Calculated properties

Compound  Symmetry  Case  experimental value  Theory  Remark  Result
Mg3SeTe2  Imm2  -  -  LAK  -  atomic volume 32 Å³/atom
CsCl-type VRu  -  -1% biaxial strain in the (001) plane  -  DFT (LDA)  -  average DOS within approximately ±0.2 eV of the Fermi level 1.497 states/eV per atom; mean Fermi velocity ⟨vF⟩ 3.222 10⁵ m/s; strain energy per atom 2.583 meV per atom; average of the two in-plane principal stresses (tension taken as positive) -3.002 GPa
cubic ETO (EuTiO3)  No. 221  +1% biaxial strain in the (001) plane  -  DFT (PBEsol)  doubtful  average DOS within approximately ±0.2 eV of the Fermi level 0.762 states/eV per atom; spin polarization near the Fermi level 74.01 %
tetragonal BaSnO2Se  No. 123  -  -  MACE-MPA-0 (machine-learned potential)  -  bulk modulus K 75 GPa
Ga2Sb3P3As2  Imm2  on the lattice of Ga2Al3P3As2  -  DFT (PBE)  -  average DOS within approximately ±0.2 eV of the Fermi level 0.365 states/eV per atom
trigonal Pb2Si6C7Ge  No. 156  -3.6% biaxial strain in the (0001) plane  -  DFT (LDA)  -  average DOS within approximately ±0.4 eV of the Fermi level 0.141 states/eV per atom; strain energy per atom 41.74 meV per atom; average of the two in-plane principal stresses (tension taken as positive) -13.75 GPa
trigonal ordered TlGaS1.5Se0.5  No. 156  -  -  PBE+D3(BJ)  -  calculated density 6.018 g/cc; mean nearest-neighbour (NN) spacing 2.509 Å; lattice constant a 3.802 Å; cell parameter along the c axis 15.94 Å; ⟨d⟩ from the Tl site to its 4 NNs 2.631 Å
hcp cobalt  -  -  ordered moment = 1.71 μB (powder, for Co)  DFT (r2SCAN)  -  average DOS within approximately ±0.2 eV of the Fermi level 0.788 states/eV per atom; spin polarization near the Fermi level -68.64 %; highest spin magnetic moment among all atomic sites 1.771 μB
tetragonal Sr2BiAsO6  No. 87  -4.5% biaxial strain in the (001) plane  -  DFT (r2SCAN)  -  calculated electronic band gap 2.2 eV
orthorhombic Hf3Zr2CN4  No. 71  +1.2% biaxial strain in the (001) plane  -  DFT (PBEsol)  -  lattice constant a 3.247 Å; lattice parameter b 4.591 Å; cell parameter along the c axis 15.95 Å; calculated density 10.98 g/cc; mean nearest-neighbour (NN) spacing 2.269 Å; shortest Zr–neighbor distance in the first coordination shell 2.290 Å
trigonal PbVCSn  No. 156  on the lattice of PbSiCSn  -  DFT (PBEsol)  -  net spin moment 0.4 μ_B/atom
TiSSe  P2/m  -  -  PBE+D3(BJ)  -  formation enthalpy -1.3 eV atom⁻¹